DFT results

r2SCAN run on RhFr2F5 (P4/mmm) finished: largest atomic spin magnetic moment = 0.000 Bohr magnetons
HSE12 run on Pb2MnTeO6 (Fm-3m), on the lattice of Ba2MnTeO6 finished: largest atomic spin magnetic moment = 4.473 Bohr magnetons
PBEsol run on CuMoBa2N (P4/mmm) (remark: doubtful: the result may have an error that comes from the set-up or the analysis) finished: largest atomic spin magnetic moment = 0.843 Bohr magnetons
HSE06 run on MoFr2OI5 (I4mm), -1.5% uniaxial strain parallel to [110] (remark: not the ground state) finished: largest atomic spin magnetic moment = 0.473 Bohr magnetons, total energy per atom referenced to zero strain = 0.237 meV atom⁻¹, uniaxial stress σ (positive in tension) = -0.115 GPa
r²SCAN+rVV10 run on TiCrSi3C5 (P3m1), -1% (0001) biaxial strain finished: largest atomic spin magnetic moment = 1.783 Bohr magnetons, total energy per atom referenced to zero strain = 3.308 meV atom⁻¹, average in-plane stress (σ_xx + σ_yy)/2 (tensile > 0) = -4.867 GPa
PBEsol+U run on VBaF6 (R-3m) finished: largest atomic spin magnetic moment = 0.846 Bohr magnetons
HSEsol run on VCaO2 (R-3m) (remark: not the ground state) finished: largest atomic spin magnetic moment = 2.386 Bohr magnetons
WC run on CrAuS2 (R-3m) finished: largest atomic spin magnetic moment = 2.858 Bohr magnetons
r2SCAN run on ZnLa2VO6 (R-3) finished: largest atomic spin magnetic moment = 0.833 Bohr magnetons
BEEF-vdW run on HfVSi2O7 (C2), at 1.5 GPa finished: largest atomic spin magnetic moment = 2.640 Bohr magnetons
r²SCANh run on ScSbNi2O6 (R3), -0.5% (11-20) biaxial strain (remark: not the ground state) finished: largest atomic spin magnetic moment = 1.712 Bohr magnetons; vs measured: unstrained ScSbNi2O6 (R3): ordered moment = 1.72 μB (for Ni, 4 K, neutron powder diffraction)
r2SCAN run on ZnRhF6 (R-3), +2.4% biaxial strain in the (0001) plane finished: largest atomic spin magnetic moment = 0.642 Bohr magnetons, total energy per atom referenced to zero strain = 1.703 meV atom⁻¹, average in-plane stress (σ_xx + σ_yy)/2 (tensile > 0) = 0.884 GPa
HSE06 run on MnLiCl6 (C2/m) finished: largest atomic spin magnetic moment = 3.266 Bohr magnetons
PBEsol run on CuSO4 (I-4) finished: largest atomic spin magnetic moment = 0.630 Bohr magnetons; vs measured: CuSO4 (Pnma): ordered moment = 0.83 μB (for Cu, 4.2 K)
r²SCAN+rVV10+SOC run on TiReSeTe3 (P3m1) (remark: doubtful) finished: largest atomic spin magnetic moment = 0.384 Bohr magnetons
HSE06 run on MnCaF6 (R-3), uniaxial ε_[0001] = -4.5%, ε_⊥ = 0 finished: largest atomic spin magnetic moment = 2.643 Bohr magnetons, total energy per atom referenced to zero strain = 4.100 meV atom⁻¹, uniaxial stress σ (positive in tension) = -1.836 GPa
HSE06 run on Zn5NiO6 (C2/m) finished: largest atomic spin magnetic moment = 1.733 Bohr magnetons
HSE06 run on InMnAg2O4 (C2/m) finished: largest atomic spin magnetic moment = 3.546 Bohr magnetons
HISS run on FeInLa2O6 (R-3), constrained to the La2GaFeO6 lattice finished: largest atomic spin magnetic moment = 4.171 Bohr magnetons
HSE06 run on V3ScO6 (R3) finished: largest atomic spin magnetic moment = 1.675 Bohr magnetons
HSE06 run on Ga2CrS4 (P-3m1), biaxially strained by +1.5% in the (0001) plane, cell otherwise fixed finished: largest atomic spin magnetic moment = 3.696 Bohr magnetons
PBEsol+SOC run on FeCu2Cl4 (I-42m) finished: largest atomic spin magnetic moment = 3.323 Bohr magnetons, largest orbital moment magnitude on any atom = 0.117 Bohr magnetons
PBEsol run on Na2RbGd3S6 (C2/m) finished: largest atomic spin magnetic moment = 6.921 Bohr magnetons
HSE06 run on VCa2O4 (Fd-3m) finished: largest atomic spin magnetic moment = 0.996 Bohr magnetons